Calculated properties

Within r2SCAN, NbMoCN (space group #156) is found to have an elastic constant C13 of 187.4 GPa, an elastic constant C33 of 772.6 GPa, an elastic constant C44 of 256.4 GPa, a Drude plasma energy (mean over directions) of 3.454 eV, a Drude plasma energy (in the basal plane) of 3.592 eV and a Drude plasma energy (along c) of 3.159 eV.
Within PBEsol, MoHfC2 (space group #164) is found to have an elastic constant C13 of 179.0 GPa, an elastic constant C33 of 622.5 GPa, an elastic constant C44 of 126.4 GPa, a Poisson's ratio (Hill average) of 0.265, a longitudinal speed of sound in a polycrystal of 6.765 km/s and a transverse speed of sound in a polycrystal of 3.828 km/s.
Within PBEsol, Al4P3As (space group #160) is found to have an elastic constant C13 of 44.47 GPa, an elastic constant C33 of 159.8 GPa, an elastic constant C44 of 38.78 GPa, a Poisson's ratio (Hill average) of 0.274, a Vickers hardness (empirical estimate) of 6.663 GPa and a longitudinal speed of sound in a polycrystal of 7.222 km/s.
wurtzite zinc sulphide (space group #186) (-1% biaxial strain in the (0001) plane) was studied in PBEsol, where its elastic constant C13 equals 50.98 GPa, its elastic constant C33 equals 159.0 GPa, its elastic constant C44 equals 27.90 GPa, its energy relative to the unstrained cell equals 2.462 meV/atom, its mean in-plane stress, positive in tension equals -1.655 GPa and its Poisson's ratio (Hill average) equals 0.322. In experiments on unstrained ZnS (P63mc), the C13 is 50.9 GPa, the C33 is 140.8 GPa, the C44 is 28.6 GPa and the Poisson's ratio is 0.31 (single crystal).
Within PBEsol, NiAs-type PtSn (space group #194) (at 4 GPa) is found to have an elastic constant C13 of 113.2 GPa, an elastic constant C33 of 338.1 GPa, an elastic constant C44 of 73.74 GPa, a Poisson's ratio (Hill average) of 0.367, a longitudinal speed of sound in a polycrystal of 4.181 km/s and a transverse speed of sound in a polycrystal of 1.914 km/s.
hexagonal cadmium selenide was studied in PBEsol, where its elastic constant C13 equals 38.03 GPa, its elastic constant C33 equals 82.38 GPa, its elastic constant C44 equals 12.69 GPa, its Poisson's ratio (Hill average) equals 0.370, its longitudinal speed of sound in a polycrystal equals 3.576 km/s and its transverse speed of sound in a polycrystal equals 1.623 km/s. Measurements on it find a C13 of 39.3 GPa (single crystal, 298 K), a C33 of 84.51 GPa (wurtzite, single crystal, 298 K, adiabatic), a C44 of 13.2 GPa, a Poisson's ratio of 0.38 (polycrystal, 295 K, from pulse-echo speeds of sound), a longitudinal speed of sound of 3.57 km/s (single crystal, low temperature, resonant Brillouin scattering) and a transverse speed of sound of 1.622 km/s (polycrystal, 295 K, ultrasonic pulse-echo).
AlBAs2 (space group #160) was studied in PBEsol, where its elastic constant C13 equals 44.23 GPa, its elastic constant C33 equals 227.9 GPa, its elastic constant C44 equals 50.93 GPa, its Poisson's ratio (Hill average) equals 0.230, its Vickers hardness (empirical estimate) equals 8.977 GPa and its longitudinal speed of sound in a polycrystal equals 6.291 km/s.
YGaN2 (space group #115) (-2% biaxial strain in the (001) plane) was studied in PBEsol, where its elastic constant C13 equals 123.8 GPa, its elastic constant C33 equals 208.3 GPa, its elastic constant C44 equals 13.80 GPa, its energy relative to the unstrained cell equals 5.379 meV/atom, its mean in-plane stress, positive in tension equals -2.939 GPa and its Poisson's ratio (Hill average) equals 0.416.